At the r2SCAN meta-GGA level, hexagonal Nd5Si3N (space group P6_3/mcm) (remark: 4f moments left out) shows a magnetization M of 0.00 μB per atom.
According to a Pourbaix diagram (r2SCAN+rVV10, with tabulated energies of ions and oxides), tetragonal Tl2HgSiSe4 (space group I-42m) (pH: 7) has a Pourbaix decomposition energy at pH 7 and 1.23 V of 2.87 eV atom⁻¹, a proportion of atoms other than O and H forming aqueous or gaseous species at 1.23 V and pH 7 of 75 % and a volume ratio of oxygen-containing solid products to the parent phase at pH 7 and 1.23 V of 0.3.
According to r2SCAN meta-GGA, tetragonal Zr3GeO8 (space group I-42m) has a K_0 of 218 GPa.
According to r2SCAN+rVV10, orthorhombic SrMg5In2 (space group Immm) has a heat of formation of -0.21 eV atom⁻¹.
At the an estimate of Ce³⁺'s light (r2SCAN+U ΔSCF and a learned potential's force constants, scaled to measurement) level, monoclinic CsLaP2S6 (space group P2_1/c) shows an estimated Ce³⁺ 5d–4f photoluminescence (PL) energy of 3.22 eV.
At the HSE06 hybrid DFT level, BS (space group R3m) shows a theoretical minimum direct energy gap of 4.24 eV.
At the r2SCAN meta-GGA level, monoclinic CoNi3Si4 (space group Pm) shows a particle elongation (Gibbs–Wulff construction) of 1.08, a flatness of the equilibrium crystal shape of 1.12, a dominant facet family's share of the equilibrium crystal shape (ECS) area of 24.7 %, a ⟨γ⟩_Wulff of 2.02 J/m^2, a nanoparticle formation energy (size 5 nm) of -0.280 eV atom⁻¹ and a Wadell sphericity of the Wulff polyhedron of 0.94.
At the r2SCAN meta-GGA level, triclinic Ga14AlTiO24 (space group P1) shows a heat of formation of -2.22 eV atom⁻¹.
At the r2SCAN meta-GGA level, a C interstitial defect in orthorhombic Cu5Ge2 (space group Cmcm) shows a volume occupied by a single inserted C atom of 12.3 Å³ and a net spin moment change of the simulation cell after inserting one carbon atom of 0.00 μB.
According to r2SCAN meta-GGA, orthorhombic Rh16W7O44(ClO4) (space group Fmmm) has an average volume per atom of 10.8 Å³/atom.
According to r2SCAN meta-GGA, BaSb2B2O7 (space group R32) has a magnetization M of 0.00 μB per atom.
At the r2SCAN meta-GGA level, orthorhombic Sc3Mg2Os (space group Cmmm) shows a magnetization M of 0.00 μB per atom.